Simulation summary

CdMgS2 (P3m1), Ag substituting for Cd, 1 in 9 | DFT-PBEsol | cell parameter a 4.056 Å | c-axis length 6.604 Å | average bond length at the dopant site (4 nearest neighbors) 2.477 Å | relative change in volume per atom -0.604 %
SnGe2Si5 (R3m), Ga substituting for Sn, 1 in 4 | DFT-PBE | cell parameter a 3.990 Å | relative change in volume per atom -1.533 %
trigonal PbGeCSi (P3m1, trigonal), Sb-for-Ge substitution, Sb doping level: 25% | DFT-PBEsol | cell parameter a 3.843 Å | c-axis length 6.408 Å | average bond length at the dopant site (3 nearest neighbors) 2.549 Å | relative change in volume per atom 4.195 %
ST12 silicon | DFT-r2SCAN | cell parameter a 5.668 Å | c-axis length 6.844 Å | mass per unit volume 2.546 g/cc | mean NN distance 2.365 Å | average nearest-neighbor distance around Si (CN = 4) 2.375 Å; vs observed: Si (P43212): a = 5.69, c = 6.77 Å (nanostructure, selected-area electron diffraction); Si (cubic, Fd-3m): density = 2.33 g/cm³ (298 K)
orthorhombic AgCd2AlTe4 (Amm2, orthorhombic), Fe-for-Cd substitution (site 2 of 2), Fe doping level: 25% | DFT-r2SCAN | cell parameter a 8.983 Å | unit-cell edge length b 8.901 Å | c-axis length 12.88 Å | average bond length at the dopant site (4 nearest neighbors) 2.676 Å | relative change in volume per atom -2.537 %
In3GaN4 (P-42m), Pb substituting for In (site 2 of 2), under +0.75% of biaxial strain in the (001) plane, 16.7% Pb | DFT-PBEsol | cell parameter a 4.900 Å | c-axis length 4.899 Å | average bond length at the dopant site (4 nearest neighbors) 2.231 Å | relative change in volume per atom 2.132 %
tetragonal ordered Ge0.1Si0.9 (I-4m2, tetragonal), Ga-for-Si substitution (site 4 of 5), Ga doping level: 5.56% | DFT-PBEsol | cell parameter a 3.852 Å | c-axis length 27.54 Å | average bond length at the dopant site (4 nearest neighbors) 2.394 Å | relative change in volume per atom 0.627 %
In2O3, (0001) film, about 10 Å thick | DFT-PBEsol | cell parameter a 5.518 Å | mean NN distance 2.083 Å | thickness d from the bottommost to the topmost atom 7.365 Å
ScZnInO4 (R3m), N substituting for O (next to 1 Sc and 3 Zn), 1 in 16 | DFT-PBEsol | cell parameter a 3.405 Å | c-axis length 26.40 Å | average bond length at the dopant site (4 nearest neighbors) 2.056 Å | relative change in volume per atom 0.187 %
trigonal ordered In0.75Ga0.25Se0.75S0.25 (P3m1, trigonal), Br-for-Se substitution (site 2 of 3), (0001) biaxial strain ε∥ = -1.5% (ordered-cell indexing), 1 of 12 sublattice sites | PBE+D3(BJ) | cell parameter a 3.867 Å | c-axis length 16.69 Å | average bond length at the dopant site (3 nearest neighbors) 2.718 Å | relative change in volume per atom 0.066 %
Ta2NbN3 (P-62m) | DFT-PBEsol | cell parameter a 5.184 Å | c-axis length 2.895 Å | mass per unit volume 12.25 g/cc | mean NN distance 2.082 Å | shortest interatomic distance 2.046 Å
trigonal ordered W0.5Mo0.5SeTe (P3m1, trigonal), Cr-for-W substitution, substitution level 1/4 | rev-vdW-DF2 (remark: doubtful) | cell parameter a 3.412 Å | c-axis length 13.48 Å | average bond length at the dopant site (6 nearest neighbors) 2.570 Å | relative change in volume per atom -0.760 %
monoclinic ordered Ge0.5Si2.5N4 (Pm, monoclinic) | DFT-PBEsol | cell parameter a 7.677 Å | unit-cell edge length b 2.938 Å | c-axis length 7.701 Å | mass per unit volume 3.581 g/cc | mean NN distance 1.742 Å | lattice angle β of the conventional cell 119.8 degrees
TiN (I4/mmm), S substituting for N, under -0.75% of biaxial strain in the (001) plane, 1 in 16 | DFT-PBEsol | cell parameter a 2.951 Å | c-axis length 4.291 Å | average bond length at the dopant site (6 nearest neighbors) 2.280 Å | relative change in volume per atom 1.726 %
rock-salt titanium carbide (Fm-3m, cubic) | DFT-PBEsol | cell parameter a 4.293 Å | mass per unit volume 5.028 g/cc | mean NN distance 2.146 Å | shortest interatomic distance 2.146 Å; vs observed: a = 4.33 Å (NaCl type, powder, ball-milled 5 h, nominal composition Ti55C45, XRD), density = 4.93 g/cm³ (fcc)
orthorhombic CaTi2O4 (Cmcm, orthorhombic) | DFT-PBE | cell parameter a 3.073 Å | unit-cell edge length b 9.811 Å | c-axis length 10.13 Å | mass per unit volume 4.345 g/cc | mean NN distance 2.060 Å | average nearest-neighbor distance around Ca (CN = 6) 2.374 Å; vs observed: a = 3.136, b = 9.727, c = 9.976 Å (diffraction, on the paper's own axes)
CaCd3Si (P4/nmm) | DFT-PBEsol | cell parameter a 6.154 Å | c-axis length 5.906 Å | mass per unit volume 6.019 g/cc | mean NN distance 2.741 Å | average nearest-neighbor distance around Si (CN = 5) 2.655 Å
L10 NiFe | DFT-PBEsol | cell parameter a 2.473 Å | c-axis length 3.523 Å | mass per unit volume 8.824 g/cc | mean NN distance 2.473 Å | shortest interatomic distance 2.473 Å; vs observed: a = 2.533, c = 3.582 Å (tetrataenite, X-ray diffraction); NiFe (tetrataenite, P4/mmm): density = 8.28 g/cm³
trigonal PdNi2 (P-3m1, trigonal) | DFT-PBE | cell parameter a 2.641 Å | c-axis length 6.259 Å
cubic ThPdSn (F-43m, cubic) | DFT-r2SCAN | cell parameter a 6.779 Å | mass per unit volume 9.748 g/cc | mean NN distance 2.935 Å | shortest interatomic distance 2.935 Å
tetragonal SrGa4 (I4/mmm, tetragonal), Cd-for-Ga substitution (4-fold site), Cd doping level: 2.78% | DFT-PBEsol | cell parameter a 4.419 Å | c-axis length 10.61 Å | average bond length at the dopant site (4 nearest neighbors) 2.697 Å | relative change in volume per atom 0.775 %
CdHgZn2Se2Te2 (Pm), Sb substituting for Zn (site 1 of 2), 12.5% Sb | DFT-PBEsol | cell parameter a 7.502 Å | unit-cell edge length b 4.354 Å | c-axis length 7.557 Å | average bond length at the dopant site (4 nearest neighbors) 2.928 Å | relative change in volume per atom 3.522 %
trigonal ordered Mg2Ge0.5Sn0.5O4 (P3m1, trigonal), Li-for-Mg substitution (site 2 of 2), substitution level 1/8 | DFT-PBE | cell parameter a 6.173 Å | c-axis length 5.182 Å | average bond length at the dopant site (6 nearest neighbors) 2.376 Å | relative change in volume per atom 2.442 %
PtNiGeSi (P21/m) | DFT-PBEsol | cell parameter a 5.417 Å | unit-cell edge length b 3.522 Å | c-axis length 5.898 Å | mass per unit volume 10.46 g/cc | mean NN distance 2.340 Å | lattice angle β of the conventional cell 90.20 degrees
monoclinic In2GeSiO7 (Cm, monoclinic) | DFT-PBEsol | cell parameter a 6.600 Å | unit-cell edge length b 8.770 Å | c-axis length 4.848 Å | lattice angle β of the conventional cell 102.0 degrees
WSSe, Sb substituting for S in a sheet, 1 in 12 | DFT-PBE | cell parameter a 3.260 Å | thickness d from the bottommost to the topmost atom 3.802 Å | average bond length at the dopant site (3 nearest neighbors) 2.806 Å | areal strain based on area per atom 0.430 %
CaIn2 (P63/mmc), Ga substituting for In, under -2.4% of biaxial strain in the (0001) plane, 6.25% Ga | DFT-PBEsol | cell parameter a 4.742 Å | c-axis length 7.674 Å | average bond length at the dopant site (7 nearest neighbors) 2.933 Å | relative change in volume per atom -0.656 %
Zn2VAsO7 (Cm), N substituting for O (site 3 of 5), 1 in 21 | DFT-PBEsol | cell parameter a 6.492 Å | unit-cell edge length b 8.555 Å | c-axis length 4.940 Å | mean shortest interatomic distance from the doping site 1.818 Å | relative change in volume per atom 0.949 %
thortveitite-type yttrium disilicate | DFT-PBE | cell parameter a 6.909 Å | unit-cell edge length b 9.055 Å | c-axis length 4.775 Å | mass per unit volume 3.932 g/cc | mean NN distance 1.753 Å | lattice angle β of the conventional cell 102.0 degrees; vs observed: a = 6.9, b = 8.98, c = 4.72 Å (on the paper's own axes), density = 4.05 g/cm³ (keiviite, monoclinic, thortveitite group)
Li2MgAg4Cd (R-3m), In substituting for Cd, 1 in 4 | DFT-PBE | cell parameter a 4.647 Å | c-axis length 22.74 Å | average bond length at the dopant site (8 nearest neighbors) 2.873 Å | relative change in volume per atom 0.193 %
trigonal GeBi3SbSe7 (P3m1, trigonal) | r²SCAN+rVV10 | cell parameter a 4.089 Å | c-axis length 22.73 Å
TaMoS3Se (P3m1), As substituting for S (site 3 of 3), 8.33% As | rev-vdW-DF2 | cell parameter a 3.281 Å | c-axis length 12.46 Å | average bond length at the dopant site (3 nearest neighbors) 2.619 Å | relative change in volume per atom 0.546 %